Calculated properties

Crystal, Symmetry, Case, Method, Mean atomic volume [Å^3/atom], observed
Bi2CdTe4, R-3m, no spin, r2SCAN+rVV10, 33, -
SrTiN2, No. 129, -, r2SCANh, 14, -
Pu2Pd2In, No. 127, -, r²SCAN, 23, -
Pt3GeBi5, P31m, -, optB86b-vdW, 25, -
NiNb2O6, No. 2, -, r2SCAN+U, 12, NiNb2O6 (Pbcn): volume = 11.16 Å³/atom (diffraction)
Pr2Ni2In, No. 127, -, r²SCAN, 22, -
pyrite-type PtSb2, Pa-3, -, r2SCANh, 23, volume = 22.28 Å³/atom (diffraction)
Y17GaIr6O36, No. 1, -, r2SCANh, 13, -
ZnAu2F8, P21/c, -, r²SCAN, 14, volume = 14.07 Å³/atom (diffraction)
NaInS2, No. 166, -, HSE06+D3, 20, volume = 20.76 Å³/atom (diffraction)
Bi2AsS2, No. 2, -, rev-vdW-DF2, 28, -
DyPd5Ge, No. 123, -, r²SCAN, 17, -